| Compound | Symmetry | Case | measured | Method | Remark | Result |
|---|---|---|---|---|---|---|
| rhombohedral hafnium zirconium carbide Hf$_6$ZrC$_7$ | #166 | - | - | PBEsol | - | ΔH$_f$ -1.1 eV atom⁻¹ |
| A-La$_2$O$_3$ | - | (0001)-plane biaxial strain: +1.5% | unstrained La2O3 (Ia-3): volume 18.62 Å³/atom (diffraction) | PBE+D3(BJ) | - | volume per atom 17 A^3/atom |
| rhombohedral intermetallic AgCu$_4$NiSn$_2$ | #160 | - | - | PET-OMat-S (machine-learned potential) | without LO-TO splitting | highest phonon wavenumber at q = 0 (without LO–TO splitting) 193 cm^-1 |
| AlAs | Pa-3 | - | AlAs (F-43m): shear modulus 44 GPa, Young's modulus 116 GPa, Poisson's ratio 0.27 | GFN1-xTB (tight binding) | - | Hill-averaged shear modulus G$_H$ 35.53 GPa; Young's modulus (Voigt–Reuss–Hill average) 90.57 GPa; second-order elastic constant C$_{11}$ 115.4 GPa; second-order elastic constant C$_{12}$ 42.71 GPa; second-order elastic constant C$_{44}$ 35.00 GPa; ν$_H$ 0.275 |